With hybrid DFT (HSE06), we obtain for cubic RuV₃ (110) (Fm3̄m, #225) (4.2 Å thick) (remark: doubtful) a density of states within about 0.2 eV of the Fermi level of 0.665 states/eV per atom. With DFT (r2SCAN), we obtain for the Sn_{Al} defect (site 3 of 4) in triclinic Al₄Ga₃As₂Sb₅ (P1, #1) (1-in-8 replacement) a lattice constant a of 4.331 Å, a lattice constant b of 7.410 Å, a lattice constant c of 12.78 Å, a mean distance from the doped site to its 4 nearest neighbours of 2.786 Å and a change in volume per atom of 2.072 %. Calculations on trigonal La₂S₂Po (P3̄m1, #164) with revTPSS (remark: doubtful: it includes the strain energy of another functional's geometry) yield an energy of formation of -1.98 eV/atom. Calculations on rhombohedral Al₄RhIr₂Ti (112̄0) (R3̄m, #166) (4.3 Å thick) with DFT (r2SCAN) (remark: not the ground state) yield a mean distance to the nearest neighbour of 2.546 Å, a distance between the film's outermost nuclei of 2.925 Å and a shortest distance between two atoms of 2.511 Å. Calculations on a slab cut parallel to the (110) plane of BiPdGd (film thickness ~12 Å) with DFT (r2SCAN) yield a work function of 3.62 eV. Calculations on the P_{Se} defect in cubic In₃Se₄ (P4̄3m, #215) (1-in-16 replacement) with DFT-PBEsol yield a density of states within about 0.4 eV of the Fermi level of 0.303 states/eV per atom. Calculations on Ag substituting for In in Zr2InC (R-3m) (1 in 7) with MS1 yield a density of states within about 0.4 eV of the Fermi level of 0.391 states/eV per atom. With HSE06+D3(BJ), we obtain for the Ti_{Nb} defect in monoclinic Nb₂PdS₆ (C2/m, #12) (1-in-6 replacement) (remark: doubtful: it includes the strain energy of another functional's geometry) a substitution energy of -0.04 eV. With DFT (r2SCAN), we obtain for monoclinic In₃AsSb₂ (Cm, #8) a density of states within about 0.4 eV of the Fermi level of 0.322 states/eV per atom. Experiment gives Y2O3 (Ia-3) a shear modulus of 65 GPa, a Young's modulus of 173 GPa (polycrystal, 293 K), a longitudinal speed of sound of 6.931 km/s (polycrystal, 99.7% dense, ultrasonic) and a transverse speed of sound of 3.712 km/s (polycrystal, 99.7% dense, ultrasonic). Experiment gives Y2O3 (cubic, Ia-3) a Poisson's ratio of 0.3 (293 to 1273 K) and a Debye temperature of 487.1 K (polycrystal, 298 K, from elastic constants, resonance). Calculations on Gd2S3-type Y₂O₃ (Pnma, #62) with DFT (r2SCAN) yield a shear modulus (Hill average) of 74.57 GPa, a Young's modulus (Hill average) of 193.0 GPa, a Poisson's ratio (Hill average) of 0.294, a longitudinal speed of sound in a polycrystal of 6.602 km/s, a transverse speed of sound in a polycrystal of 3.567 km/s and an elastic Debye temperature of 506.8 K. With PET-MAD-S 1.6 (machine-learned potential), we obtain for trigonal GaInPSb (P3m1, #156) a volume of 27.4 Å³/atom. With TASK, we obtain for monoclinic Sc₃TeSe (010) (P2₁/m, #11) (3.9 Å thick) a work function of 2.53 eV. With HISS, we obtain for B2 TiRu (Pm-3m) a density of states within about 0.4 eV of the Fermi level of 0.133 states/eV per atom. With DFT (r2SCAN), we obtain for rhombohedral ReMnK₂F₁₂ (R3̄m, #166) a density of 3.979 g/cm³, a mean distance to the nearest neighbour of 1.947 Å, a lattice constant a of 7.366 Å, a lattice constant c of 14.58 Å, a mean distance from Re to its 6 nearest neighbours of 1.851 Å and a mean distance from Mn to its 6 nearest neighbours of 1.818 Å. Calculations on a neutral Pt-on-Ag antisite in Zr4PtAg (P4/mmm) (24-atom cell, from the pure elements) with optB88-vdW (remark: doubtful: it includes the strain energy of another functional's geometry) yield a defect formation energy of -1.79 eV. Calculations on orthorhombic Zn₂Fe₂OTe₃ (P222₁, #17) with DFT (r2SCAN) (remark: doubtful: it relaxed to a cell whose proportions differ from the given one's by over 8%) yield a density of states within about 0.4 eV of the Fermi level of 0.259 states/eV per atom and a largest spin moment on one atom of 3.248 μB. Calculations on monoclinic GaBiSe₃ (010) (P2₁/m, #11) (15.6 Å thick) with DFT-PBEsol (remark: doubtful: the cells may differ in a second way, such as a distortion that only some of them made, so their differences needn't come from the stated change) yield an ionization energy of 5.24 eV. Calculations on a neutral Li interstitial in Li2CaGe (Fm-3m) (64-atom cell) with DFT-PBEsol yield a density of states within about 0.4 eV of the Fermi level of 0.183 states/eV per atom. Calculations on monoclinic AlTi₈Sb₂ (100) (C2/m, #12) (13.3 Å thick) with DFT-PBEsol yield a density of states within about 0.2 eV of the Fermi level of 1.286 states/eV per atom. With DFT (r2SCAN), we obtain for V substituting for Mo in Ta2MoPd (P4/mmm) (1 in 8) a density of states within about 0.4 eV of the Fermi level of 0.792 states/eV per atom. Calculations on tetragonal NbVO₄ (I4₁/a, #88) with HISS yield a largest spin moment on one atom of 1.647 μB. With DFT-PBEsol, we obtain for orthorhombic Pt₂KRbO₄ (Amm2, #38) a volume of 20.8 Å³/atom. Calculations on the Ag_{Sn} defect in trigonal SnPb₂SSe₂ (P3̄m1, #164) (1-in-4 replacement) with DFT (LDA) yield a calculated gap between filled and empty levels of 0.000 eV. With PET-MAD-S 1.6 (machine-learned potential), we obtain for monoclinic TlAgS₂ (C2/m, #12) a shear modulus (Hill average) of 13.93 GPa, a Young's modulus (Hill average) of 39.12 GPa, a Poisson's ratio (Hill average) of 0.405, a longitudinal speed of sound in a polycrystal of 3.403 km/s, a transverse speed of sound in a polycrystal of 1.362 km/s and an elastic Debye temperature of 167.0 K. Calculations on tetragonal VTaCu₆Te₈ (P4̄m2, #115) with M08-SO yield a calculated widest gap near the Fermi level of 3.199 eV and a calculated gap between filled and empty levels of 3.199 eV. In the lab, MnNi3 (ordered fcc, Pm-3m) shows a band gap of 0 eV (metallic, no gap). Calculations on MnNi3 (I4/mmm) with PBEsol+SOC (remark: not the ground state) yield a calculated band gap of 0.00 eV. Experiment gives TaLi3O4 (alloy, Fm-3m) a band gap of 4.65 eV. Calculations on cubic TaLi₃O₄ (I4̄3m, #217) with hybrid DFT (HSE06) yield a calculated band gap of 6.14 eV. Calculations on the (10-10) surface of Ca2Cu4SiGe (P-3m1) (7.1 Å film) with PBEsol+D3 (remark: doubtful: it includes the strain energy of another functional's geometry) yield a surface energy of 1.64 J/m2. With hybrid DFT (HSE06), we obtain for triclinic In₇Rh₄Y₃ (P1̄, #2) a density of states within about 0.4 eV of the Fermi level of 0.439 states/eV per atom. With hybrid DFT (HSE06), we obtain for tetragonal AlTiN (100) (I4̄m2, #119) (6.2 Å thick) (remark: doubtful: it includes the strain energy of another functional's geometry) a surface energy of 1.13 J/m2. With DFT-PBEsol, we obtain for tetragonal LiNaTe (100) (P4/nmm, #129) (9.0 Å thick) a surface energy of 0.42 J/m2. With TM, we obtain for the Ni_{Mo} defect in D019 Co₃Mo (1-in-6 replacement) (remark: doubtful: the average over energy may be far from the value at the Fermi level itself, and can even change the other way) a density of states within about 0.4 eV of the Fermi level of 0.922 states/eV per atom.